* ordered Ga0.25Al0.75 in P2_1/m, No. 11: PBE cell length a 7.049 angstrom, lattice parameter b 2.908 angstrom, unit cell dimension c 7.050 angstrom, ρ 3.676 g/cm^3, mean nearest-neighbor separation 2.846 angstrom, conventional-cell β 109.6 °
* Co3Ni2Si10 in C2/m, No. 12, neutral silicon-site vacancy (site 1 of 5), 45-atom supercell, referenced to the pure elements: r²SCAN ΔEf 2.43 eV
* NaAgCl2 in P3m1, No. 156, cadmium at the sodium position (site 2 of 3), doped with 16.7% cadmium: r²SCAN cell length a 3.957 angstrom, unit cell dimension c 19.42 angstrom, average distance from the dopant site to its 6 nearest neighbors 3.010 angstrom, change in cell volume per atom 1.798 %
* Co (cobalt) in Fd-3m, No. 227, (0 0 1) facet, 7.5 Å thick film: PBEsol density of states within about 0.2 eV of the Fermi energy 1.214 states/eV per atom, spin polarization around the Fermi energy -74.88 %, highest spin magnetic moment among all atomic sites 1.826 μ_B
* Au2In3Sn in R3m, No. 160, (11-20) facet, 9.3 Å thick film: PET-OMAD-S (machine-learned potential) specific surface energy 0.64 J/m^2
* InBPAs in P3m1, (11-20) surface, 3.7 Å film: PET-MAD-S 1.6 (machine-learned potential) specific surface energy 0.33 J/m^2
* Mg2SnZnO4 in Cmmm: r²SCAN ρ 5.402 g/cm^3, mean nearest-neighbor separation 2.186 angstrom, cell length a 6.414 angstrom, lattice parameter b 9.060 angstrom, unit cell dimension c 3.139 angstrom, average bond length from Mg to its 6 closest atoms 2.255 angstrom
* Ga4SnO8 in C2/m, No. 12: GFN1-xTB (tight binding) G_VRH 41.34 GPa, aggregate Young's modulus Y (VRH) 110.0 GPa, Voigt-Reuss-Hill Poisson ratio ν_VRH 0.330
* Cd2ZnTe3 in P3m1, No. 156: LDA calculated smallest valence-to-conduction band gap at the same k-point 0.389 eV
* ordered ZnS0.75Te0.25 in P3m1, No. 156, (11-20) facet, 9.8 Å thick film: PBE0@PBE calculated smallest valence-to-conduction band gap at the same k-point 3.300 eV
* Co2Cu2Al in I4/mmm, No. 139, (0 0 1) facet, 14.6 Å thick film: PET-OMat-S (machine-learned potential) specific surface energy 1.61 J/m^2
* ordered Sn0.5Ge0.25Si0.25 in R3m, No. 160, indium at the tin position (next to 1 Ge and 3 Si), 1-in-14 replacement: PBEsol (remark: doubtful) ΔE_sub 0.30 eV
* C54 titanium digermanide, (0 0 1) facet, 8.7 Å thick film: r²SCAN specific surface energy 1.66 J/m^2
* wurtzite cadmium sulfide, (11-20) facet, 4.2 Å thick film: PW91 calculated smallest valence-to-conduction band gap at the same k-point 2.440 eV [experiment: bulk CdS (P63mc): band gap 2.4 eV (bulk)]
* BaNb3O6 in R3m, No. 160: PBEsol (remark: doubtful: this method may have relaxed the cell to another structure than the given one) V/N 12.2 Å3/atom [experiment: volume 13.19 Å³/atom (diffraction)]
* TaW2 in Fmmm, (001) surface, 6.7 Å film: PBE density of states within about 0.2 eV of the Fermi energy 0.873 states/eV per atom